First-principles data

* ZrSeS4 (P2/m): r²SCAN+D3(BJ) ΔEf -0.78 eV atom⁻¹
* Au3Hg2 (I4/mmm): PET-OMAD-S (machine-learned potential) wavenumber of the lowest-lying optical phonon at the Brillouin zone centre (negative if imaginary) 29.35 cm^-1
* NaLuPo2 (R-3m), +2.4% uniaxial strain along [11-20]: DFT (PBEsol) (remark: without LO-TO splitting) ω_max(Γ) 146 cm^-1
* intermetallic PdAuPtSn2 (P3m1), on the lattice of PdAuNiSn2: DFT (r2SCAN) DOS near EF (about ±0.2 eV) 0.360 states/eV per atom
* BAs (R-3m): B1WC calculated lowest direct band-gap energy E_dir 2.885 eV [experimental value: BAs (zinc blende, F-43m): smallest direct gap 4.12 eV (300 K, spectroscopic ellipsometry)]
* AuCd-type NbPt: DFT (r2SCAN) mass per unit volume 14.74 g/cc, mean nearest-neighbour distance 2.789 angstrom, lattice parameter a 4.625 angstrom, unit cell dimension b 2.789 angstrom, length of lattice vector c 5.031 angstrom, mean distance d_avg of the 12 nearest atoms from the Nb site 2.845 angstrom
* KAlSbH (R3m), +1% biaxial strain in the (0001) plane: DFT (PBEsol) static dielectric constant κ 10.4
* magnesium niobium nitride (Mg2NbN3) (Cmcm): DFT (r2SCAN) static dielectric constant κ 75.9
* ordered Ga0.25Al0.75As0.75Sb0.25 (R3m): r²SCAN+D3(BJ) ΔEf -0.45 eV atom⁻¹
* intermetallic Mg3Zr2 (R-3m), +2% biaxial strain in the (0001) plane: rVV10 DOS near EF (about ±0.2 eV) 0.710 states/eV per atom, strain-induced change in total energy 6.611 meV per atom, mean in-plane stress (negative in compression) 2.284 GPa
* ruthenium titanium silicide (Ru5TiSi4) (P4/mmm): SevenNet-l3i5 (machine-learned potential) C44 64.68 GPa, Hill-averaged Poisson ratio 0.388, longitudinal sound speed in the polycrystalline material 6.302 km/s, shear sound speed (polycrystalline) 2.698 km/s, elastic Debye temperature θD 383.9 K
* InAl3N4 (Amm2), -1.5% biaxial strain in the (001) plane: DFT (r2SCAN) strain-induced change in total energy 4.430 meV per atom, mean in-plane stress (negative in compression) -3.991 GPa
* KFeO3 (R3): DFT (PBEsol) ΔEf -1.38 eV atom⁻¹
* ordered Ba0.25Ca0.75S (Cmmm): r²SCAN+rVV10 ΔEf -2.47 eV atom⁻¹
* ordered Ga0.4Al0.6Sb (Imm2): DFT (r2SCAN) calculated band gap Eg 1.12 eV
* intermetallic WNi3 (R-3m): DFT (PBEsol) total magnetic moment per atom 0.40 μB/atom